We ran PBE on PtPd2 (I4/mmm) (uniaxial strain ε = +2% along [100]) and found that its volume is 15.4 Å³/atom.
When SrCu2O2 (I41/amd) ((001) biaxial strain, ε = -1.6%) is calculated with rigid-ion Morse (force field) (remark: doubtful: it relaxed to a cell whose proportions differ from the given one's by over 8%), the volume is 13.3 Å³/atom.
We ran PET-MAD-S 1.6 (machine-learned potential) on Mg4SeTe3 (P3m1) (-1.5% biaxial strain in the (0001) plane) and found that its volume is 31.2 Å³/atom.
When cubic ReO3 (at a pressure of 15 GPa) is calculated with SCAN, the volume is 12.4 Å³/atom. In the lab, ReO3 (Pm-3m) at ambient pressure shows a volume of 13.02 Å³/atom (diffraction).
When ZrNi4Zn (F-43m) (+1.6% biaxial strain in the (110) plane) is calculated with vdW-DF-cx, the volume is 12.7 Å³/atom.
When ZrSi2O6 (C222) is calculated with LDA, the volume is 16.9 Å³/atom.
When Mo2Ni3Ag3 (Pm) is calculated with PET-OMat-S (machine-learned potential), the volume is 14.6 Å³/atom.
When Eu3Mo2O9 (R-3c) is calculated with PBE+U, the volume is 13.6 Å³/atom.
We ran MACE-MPA-0 (machine-learned potential) on HfZrO4 (Pmmn) (+2.4% biaxial strain in the (001) plane) and found that its volume is 12.0 Å³/atom.
We ran PBE on SnSiGe2 (P-4m2) (uniaxial strain ε = +1.2% along [001]) and found that its volume is 25.9 Å³/atom.
We ran PBE on BaCd2P2 (P-3m1) ((0001) biaxial strain, ε = +1.6%) and found that its volume is 26.6 Å³/atom.
We ran MACE-MPA-0 (machine-learned potential) on HfZr2Ni3Al3 (Amm2) and found that its volume is 15.9 Å³/atom.
We ran rigid-ion Morse (force field) on SnSiGeO6 (P1) ((001) biaxial strain, ε = -4.5%) and found that its volume is 14.9 Å³/atom.
We ran MACE-MPA-0+D3(BJ) (machine-learned potential) on Mg2GeSiO6 (R3) and found that its volume is 9.3 Å³/atom.
When ScIn3O6 (R3) (uniaxial strain ε = -3% along [0001]) is calculated with PBEsol, the volume is 12.3 Å³/atom.
When Pt (at a pressure of 5 GPa) is calculated with PET-OMAD-S (machine-learned potential), the volume is 14.7 Å³/atom. When Pt (Fm-3m) at ambient pressure is measured, the volume is 15.08 Å³/atom (diffraction).
We ran PBEsol+D3 on β-InSe (P63/mmc) and found that its volume is 28.1 Å³/atom.
When W5Mo3 (R32) is calculated with PET-OMat-S (machine-learned potential), the volume is 16.3 Å³/atom.
We ran PBEsol on Mg3ZnS4 (Pm-3m) ((001) biaxial strain, ε = -1.5%) and found that its volume is 16.6 Å³/atom.
When CsCl-type ScCd is calculated with PBE, the volume is 22.3 Å³/atom.
We ran SevenNet-l3i5 (machine-learned potential) on Ag2Mg2CO (R3m) (+1.6% biaxial strain in the (0001) plane) and found that its volume is 16.4 Å³/atom.
We ran MACE-MPA-0 (machine-learned potential) on InGaSb2 (P3m1) (uniaxial strain ε = -2.4% along [11-20]) and found that its volume is 32.6 Å³/atom.
When RuNi3Si2 (P-3m1) is calculated with PBE, the volume is 11.6 Å³/atom.
We ran vdW-DF on Rb2SiF6 (Fm-3m) (uniaxial strain ε = +0.5% along [111]) and found that its volume is 17.0 Å³/atom.